When CaSrGaSi in Amm2 is calculated with vdW-DF, the calculated band gap is 0.00 eV.
When Hf3 Mo2 Pd1 in #123 (at the lattice parameters of Nb3Mo2Pd) is calculated with r2SCAN meta-GGA, the resistivity times mean free path, ρλ (along c) is 13.65 10⁻¹⁶ Ω m².
We ran r2SCAN meta-GGA on Ga1 In2 Sb3 in #156 and found that its volume is 33.1 Å³ per atom.
When Au1 La3 Ni2 in #123 is calculated with BEEF-vdW, the lowest optical phonon at the zone centre (negative if imaginary) is 50.87 cm⁻¹.
When Si2 Ta2 Ti1 Zr1 in #107 is calculated with DFT (PBEsol), the energy of formation is -0.65 eV per atom.
We ran DFT (PBEsol) on rhombohedral barium titanium oxide (under biaxial strain of +1.6% in the (11-20) plane) and found that its volume is 13.0 Å³ per atom. Experimentally, unstrained BaTiO3 (R3m) has a volume of 12.84 Å³/atom (diffraction).
When Ga3 In2 N5 in #119 (at a pressure of 2 GPa) is calculated with DFT (PBEsol) (remark: without LO-TO splitting), the top optical phonon is 663 cm⁻¹.
When Bi1 Eu2 Sb2 in #71 is calculated with DFT (PBEsol), the energy of formation is -0.87 eV per atom.
We ran r2SCAN meta-GGA on Pb1 Pt2 Si1 Ti2 in #115 and found that its density is 10.64 g/cm³, its mean distance to the nearest neighbour is 2.605 Å, its lattice constant a is 4.281 Å, its lattice constant c is 6.139 Å and its mean distance from the Pb site to its 4 nearest neighbours is 2.733 Å.
We ran DFT (PBEsol) on Ag1 Fe1 I4 in #82 (remark: not the ground state) and found that its calculated band gap is 0.00 eV.
When La4 O4 Pb3 Zr1 in #107 is calculated with HSE06 hybrid DFT, the calculated band gap is 0.00 eV.
We ran r2SCAN+SOC on Ag1 Hg2 In1 S4 in #121 (+1% [001] uniaxial strain) and found that its volume is 25.2 Å³ per atom.
We ran LDA (VWN) on Ti3MoCuNi in I4/mmm (+2% biaxial strain in the (110) plane) and found that its density of states within about 0.4 eV of the Fermi level is 1.153 states/eV per atom.
We ran optB86b-vdW on BaAu in P63/mmc (remark: doubtful: it includes the strain energy of another functional's geometry) and found that its energy of formation is -0.64 eV per atom.
We ran HSE06+D3(BJ) on Al1 C1 Cl4 Cu1 O1 in #2 (remark: doubtful: the cell may not be fully relaxed) and found that its calculated smallest direct gap is 5.536 eV.
When Hf2PtPd in P4/mmm is calculated with PET-MAD-S 1.6 (machine-learned potential) (remark: doubtful: it relaxed to a cell whose proportions differ from the given one's by over 8%), the volume is 18.1 Å³ per atom.